Hg2SnGeP4 [I-4] | PET-OMat-S (machine-learned potential) | volume 24.8 Å³/atom
rocksalt CaSe, +0.5% uniaxial deformation along [111] | r2SCAN | volume 26.3 Å³/atom
rhombohedral DyAlO3 [R-3c] | PBEsol | volume 10.1 Å³/atom
trigonal InB3N2As2 [P3m1] | r²SCAN+SOC | volume 12.4 Å³/atom
orthorhombic LiTlSSe [I212121] | PBEsol | volume 24.9 Å³/atom
trigonal AlInWO6 [P312], +1% biaxial strain parallel to (10-10) | BEEF-vdW | volume 11.0 Å³/atom
ilmenite-type ZnSnO3, +1.2% uniaxial deformation along [0001] | PET-MAD-S 1.6 (machine-learned potential) | volume 11.5 Å³/atom
tetragonal LiBGeO4 [I-4] | HSE06 | volume 10.0 Å³/atom [lab value: volume 9.99 Å³/atom (diffraction)]
Ba2ZrNbO6 [Fm-3m] | r2SCAN | volume 14.3 Å³/atom
hexagonal RbScO2 [P63/mmc] | r2SCAN | volume 14.7 Å³/atom [lab value: volume 14.63 Å³/atom (diffraction)]
tetragonal NbCo2Si2 [I4/mmm] | r2SCAN | volume 12.6 Å³/atom
WC-type ZrS, +2% biaxial strain parallel to (10-10) | PBEsol | volume 17.7 Å³/atom [lab value: unstrained ZrS (P4/nmm): volume 19.88 Å³/atom (diffraction)]
triclinic CaGe2O5 [P-1], -2% biaxial strain parallel to (100) | HISS | volume 10.9 Å³/atom [lab value: unstrained CaGe2O5 (P-1): volume 11.35 Å³/atom (diffraction)]
sphalerite (ZnS), +0.5% biaxial strain parallel to (111) | PET-OMat-S (machine-learned potential) | volume 20.3 Å³/atom [lab value: unstrained ZnS (F-43m): volume 19.09 Å³/atom (diffraction)]
monoclinic In2GaAlAs3P [Cm], +1% biaxial strain parallel to (001) | r2SCAN | volume 25.1 Å³/atom
SiBr4 [I-42m], at 1 GPa | LDA | volume 27.9 Å³/atom [lab value: SiBr4 (P21/c) at ambient pressure: volume 33.91 Å³/atom (147 K, diffraction)]